With optB86b-vdW, we obtain for a sheet of nickel monoselenide (P4/nmm, No. 129) (2L) a WF of 5.06 eV. Calculations on the (001) surface plane of W2Mo5 (C2/m, No. 12) (t_film = 5.2 Å) with DFT (PBE) yield a WF of 3.88 eV. Calculations on bromine incorporated on the sulfur sublattice in a sheet of germanium(II) sulfide (1-in-16 replacement) with DFT (PBE) (remark: doubtful: the moment doesn't fit the electron count, so bands are partly filled on this k-mesh) yield a net μ_spin per cell of 0.500 μ_B and a highest spin magnetic moment among all atomic sites of 0.030 μ_B. Calculations on the (100) surface of VCoCu (I4mm) (4.5 Å film) with DFT (PBE) yield a mean nearest-neighbor separation of 2.371 angstrom, a vertical distance between the film's topmost and bottommost nuclei of 3.339 angstrom and a shortest nearest-neighbor distance of 2.244 angstrom. Calculations on NbWS3Se (P3m1, No. 156) with PBE+D3(BJ) yield a lattice parameter along the a axis of 3.258 angstrom and a unit-cell parameter c of 12.13 angstrom. With DFT (PBE), we obtain for the (001) surface plane of TaNb2C3 (Immm, No. 71) (t_film = 4.8 Å) a mean nearest-neighbor separation of 2.179 angstrom, a vertical distance between the film's topmost and bottommost nuclei of 3.155 angstrom and a shortest nearest-neighbor distance of 2.123 angstrom. Calculations on a neutral nitrogen interstitial in B1 gallium mononitride (32-atom host supercell, Ga-rich regime) with MACE-MPA-0 (machine-learned potential) yield a formation energy E_f of 2.41 eV. Calculations on lead incorporated on the aluminum sublattice in AlVC2 (P63mc, No. 186) (1-in-8 replacement) with TPSS (remark: doubtful) yield a net μ_spin per cell of 0.493 μ_B and a highest spin magnetic moment among all atomic sites of 0.076 μ_B. Calculations on the (110) surface of rock-salt TiN (Fm-3m) (9.0 Å film) with DFT (r2SCAN) yield a WF of 2.92 eV. Measurements on TiN (Fm-3m) find a work function of 4.7 eV. Calculations on selenium incorporated on the arsenic sublattice (site 4 of 5) in In6As5Sb (Pm, No. 6) (1-in-10 replacement) with DFT (r2SCAN) (remark: doubtful) yield a ΔE_sub of -0.02 eV. Calculations on the (10-10) surface plane of In5AlN6 (P31m, No. 157) (t_film = 10.4 Å) with PW91 yield a CBM depth below vacuum of 4.73 eV. With rVV10, we obtain for the (11-20) surface plane of AuGaSeTe (R3m, No. 160) (t_film = 8.6 Å) a calculated lowest direct band-gap energy E_dir of 0.805 eV. With PBE+D3(BJ), we obtain for a neutral aluminum vacancy defect in GaAlO3 (R32, No. 155) (40-atom host supercell) a net μ_spin per cell of 3 μ_B and a highest spin magnetic moment among all atomic sites of 0.436 μ_B. Calculations on neutral zinc on the cadmium site in CdZnSSe (Pmm2, No. 25) (biaxially strained by +0.75% in the (100) plane (tetragonal {100}), cell of 32 atoms, relative to the elemental phases) with DFT (PBEsol) yield a formation energy E_f of -0.20 eV. With DFT (r2SCAN), we obtain for the (110) surface plane of rock-salt niobium(IV) carbide (Fm-3m, No. 225) (t_film = 7.9 Å) a WF of 3.70 eV. In experiments on NbC (Fm-3m), the work function is 4.1 eV. Calculations on a neutral As-on-P antisite (site 1 of 2) in Ga3P2As (P3m1) (24-atom cell) with DFT (PBE) yield a calculated largest energy gap near the Fermi level of 0.933 eV and a calculated highest occupied to lowest unoccupied eigenvalue gap of 0.933 eV. Calculations on Al3Ga3As4Sb2 (Cm) with PET-OMat-S (machine-learned potential) yield an isotropic aggregate VP of 4.799 km s⁻¹, a speed of sound (shear waves, polycrystal) of 2.797 km s⁻¹ and an elastic Debye temperature θD of 313.1 K. Calculations on the (11-20) surface plane of β-moly disilicide (P6222, No. 180) (t_film = 6.1 Å) with DFT (r2SCAN) yield a mean nearest-neighbor separation of 2.509 angstrom, a vertical distance between the film's topmost and bottommost nuclei of 4.551 angstrom and a shortest nearest-neighbor distance of 2.473 angstrom. Calculations on the (100) surface plane of Nb2CN (Imm2, No. 44) (t_film = 4.5 Å) with DFT (r2SCAN) yield a density of states within about 0.2 eV of the Fermi energy of 0.684 states/eV per atom. Calculations on the (0001) surface plane of beta-trigermanium tetranitride (P63/m, No. 176) (t_film = 4.7 Å) with HSE06@PBE yield a calculated lowest direct band-gap energy E_dir of 1.377 eV. Calculations on the (100) surface plane of NbWSi4 (Cmmm, No. 65) (t_film = 6.8 Å) with DFT (PBEsol) yield a WF of 4.27 eV. Calculations on TaNb3Bi4 (C2, No. 5) with DFT (PBEsol) yield a mixing energy relative to NbBi and TaBi in the I41md structure of -1.459 meV/atom. With DFT (PBEsol), we obtain for the (010) surface plane of GeSi3C3Sn (Cm, No. 8) (t_film = 6.9 Å) a mean nearest-neighbor separation of 1.919 angstrom, a vertical distance between the film's topmost and bottommost nuclei of 5.742 angstrom and a shortest nearest-neighbor distance of 1.800 angstrom. With DFT (PBE), we obtain for Pd substituting for Co in fluorite-type CoSi2 (Fm-3m) (1 in 8) a density of states within about 0.4 eV of the Fermi energy of 0.306 states/eV per atom. Calculations on a sheet of Mo2S3Se (C2/m, No. 12) (2L) with rev-vdW-DF2 yield an energy of cleavage of 0.38 J m-2. With HSEsol, we obtain for fluorine incorporated on the oxygen sublattice (6-fold site) in Sr2ZrRuO6 (I4/m, No. 87) (dopant: F, 8.33%) a net μ_spin per cell of 3 μ_B and a highest spin magnetic moment among all atomic sites of 1.519 μ_B. Calculations on a sheet of WMoSe4 with DFT (PBEsol) yield a VBM depth below vacuum of 5.24 eV. Calculations on TaMoSe4 (Cm, No. 8) with DFT (r2SCAN) yield a density of states within about 0.2 eV of the Fermi energy of 0.504 states/eV per atom. Calculations on the (100) surface plane of tantalum diarsenide (C2/m, No. 12) (t_film = 4.1 Å) with DFT (PBEsol) yield a WF of 5.14 eV. With DFT (PBE), we obtain for the (010) surface plane of GaAlN2 (Cm, No. 8) (t_film = 6.3 Å) a CBM depth below vacuum of 3.64 eV. With DFT (PBE), we obtain for MnFe2Si (Fm-3m) (remark: doubtful: the average over energy may be far from the value at the Fermi level itself, and can even change the other way) a density of states within about 0.2 eV of the Fermi energy of 0.981 states/eV per atom. Calculations on the (11-20) surface plane of KO3Cl phase II (t_film = 8.6 Å) with DFT (PBEsol) yield a CBM depth below vacuum of 1.19 eV.